DFT results

Within r2SCAN+U+rVV10, V3BO6 (Pnma) is found to have a volume of 9.6 Å³ per atom. Na4SnO3 (Cc) was studied in r2SCAN, where its volume equals 16.5 Å³ per atom. Ta2NdO6F (Imma, #74) was studied in r2SCAN, where its volume equals 14.3 Å³ per atom. Within r2SCAN, Mg2AsN3 (Cmc21, #36) is found to have a volume of 12.0 Å³ per atom. La2CCl (R-3m, #166) was studied in r2SCAN+rVV10, where its volume equals 23.3 Å³ per atom. As measured, it has a volume of 23.54 Å³/atom (diffraction). Co5Mn (P-62m, #189) was studied in r2SCAN, where its volume equals 11.2 Å³ per atom. Within r2SCAN, Mg3MnTe4 (I-42m) is found to have a volume of 33.3 Å³ per atom. Bi4GeTe7 (P-3m1, #164) was studied in r2SCAN+rVV10, where its volume equals 33.5 Å³ per atom. InSb3Se6 (P21/m, #11) was studied in r2SCAN+rVV10, where its volume equals 27.6 Å³ per atom. beta-copper tetraborate was studied in r2SCAN+U, where its volume equals 7.5 Å³ per atom. NaAlTe2 (I4/mcm) was studied in r2SCAN, where its volume equals 29.4 Å³ per atom. Within r2SCAN, Ti2MoAl (P4/mmm) is found to have a volume of 16.1 Å³ per atom. ordered Sr0.2Ca0.8O (C2/m, #12) was studied in r2SCANh, where its volume equals 14.4 Å³ per atom. Within r2SCAN, CsCl-type CdSm (Pm-3m, #221) is found to have a volume of 27.3 Å³ per atom. Experiment gives it a volume of 27.44 Å³/atom (diffraction). Within r2SCAN+rVV10, CoC6H2O4N2·4H2O (C2/c, #15) is found to have a volume of 9.1 Å³ per atom. In the lab, CoC6H2O4N2·4H2O (C2/c) shows a volume of 9.51 Å³/atom (100 K, diffraction). Within r2SCAN, ZnMg8N6 (P63/mcm, #193) is found to have a volume of 12.4 Å³ per atom. Within r2SCAN, antifluorite dimagnesium carbide is found to have a volume of 13.3 Å³ per atom. Within r2SCAN+U, β-magnesium molybdate (C2/m, #12) is found to have a volume of 13.4 Å³ per atom. As measured, it has a volume of 13.23 Å³/atom (293 K, diffraction). Within rev-vdW-DF2, SiBr2Cl2 (dibromodichlorosilane) (C2/c, #15) is found to have a volume of 30.9 Å³ per atom. Within r2SCANh, CaSbO2I (P21/m, #11) is found to have a volume of 22.1 Å³ per atom. Within r2SCAN, Be4SbO7 (F-43m, #216) is found to have a volume of 9.3 Å³ per atom. LiSn(PO4)(OH) (P-1) was studied in r2SCAN, where its volume equals 11.9 Å³ per atom. Ti2HfO6 (C2/m, #12) was studied in r2SCAN+U, where its volume equals 11.5 Å³ per atom. AuCaSb (P63/mmc, #194) was studied in r2SCAN+rVV10, where its volume equals 25.1 Å³ per atom. Measurements on AuCaSb (P63/mmc) find a volume of 23.85 Å³/atom (diffraction). MgSnN2 (I-42d) was studied in r2SCAN, where its volume equals 13.9 Å³ per atom. Cr2LaSi2C (P4/mmm, #123) was studied in r2SCAN, where its volume equals 15.0 Å³ per atom. Within r2SCAN+rVV10, TaNi2Te3 (P21/m) is found to have a volume of 22.8 Å³ per atom. Within r2SCAN+rVV10, NaC2H3N4·2H2O (Pnma, #62) is found to have a volume of 8.7 Å³ per atom. Experiment gives it a volume of 9.27 Å³/atom (293 K, diffraction). MnMg3O4 (Cmmm, #65) was studied in r2SCAN+U, where its volume equals 9.8 Å³ per atom. Sn3AgHf5 (P63/mcm, #193) was studied in r2SCAN, where its volume equals 20.9 Å³ per atom. Ni3Nb3C (Fd-3m, #227) was studied in PBEsol, where its volume equals 12.7 Å³ per atom. Within r2SCAN, Ir2CaSi2 (I4/mmm, #139) (ISPIN = 1) is found to have a volume of 16.7 Å³ per atom.